Simulation summary

## beta-gallium monoselenide, uniaxially strained by -2% along [11$\bar{2}$0]
HSE06+D3 results
calculated smallest direct gap: 2.141 eV
energy relative to the unstrained cell: 3.201 meV/atom
uniaxial stress, positive in tension: -1.958 GPa
expt.: unstrained GaSe (P63/mmc): smallest direct gap 1.97 eV (powder, diffuse reflectance)

## Ru$_{2}$Pt$_{2}$PdMn$_{2}$Ni (space group C2/m)
DFT-PBEsol results
magnetic moment: 0.71 μB per atom

## HfTi$_{2}$Zn$_{2}$Al$_{2}$ (space group C2/m), +0.75% isotropic strain within the (001) plane
DFT-r2SCAN results
volume: 16.4 Å³ per atom

## LiTaTe$_{2}$ (space group P6$_{3}$/mmc)
DFT-PBEsol results
calculated smallest direct gap: 0.993 eV

## Sc$_{4}$C$_{3}$ (space group I$\bar{4}$3d), -1.6% isotropic strain within the (110) plane
DFT-PBEsol results
energy relative to the unstrained cell: 5.473 meV/atom
mean in-plane stress, positive in tension: -4.254 GPa

## Hg$_{3}$Zn$_{3}$Se$_{4}$Te$_{2}$ (space group P3m1), +2% isotropic strain within the (0001) plane
DFT-PBEsol results
volume: 28.0 Å³ per atom

## HfTa$_{2}$VO$_{8}$ (space group C222)
DFT-r2SCAN results
density of states within about 0.4 eV of the Fermi level: 0.311 states/eV per atom
spin polarisation near the Fermi level: 84.38 %
largest spin moment on one atom: 2.412 μB

## HfAuZn4 (space group P6/mmm)
MACE-MPA-0 (machine-learned potential) results
bulk modulus: 100 GPa

## TaNb$_{9}$ (space group P4/mmm)
WC results
density of states within about 0.2 eV of the Fermi level: 1.585 states/eV per atom

## C$_{2}$INO (space group P$\bar{1}$)
PBEsol+D3(BJ) results
calculated smallest direct gap: 1.808 eV

## Fe$_{3}$Sn (space group P6$_{3}$/mmc), under uniaxial strain of +1% in the [1$\bar{1}$00] direction, other dimensions fixed
DFT-PBEsol results
magnetic moment: 1.65 μB per atom
expt.: unstrained Fe3Sn (P63/mmc): saturation moment per atom 1.7 μB (single crystal, 2 K, SQUID magnetometry)

## MnGaSn (space group I4/mmm), AFM stacking of FM (110) layers
optB86b-vdW results
density of states within about 0.4 eV of the Fermi level: 0.729 states/eV per atom
largest spin moment on one atom: 2.099 μB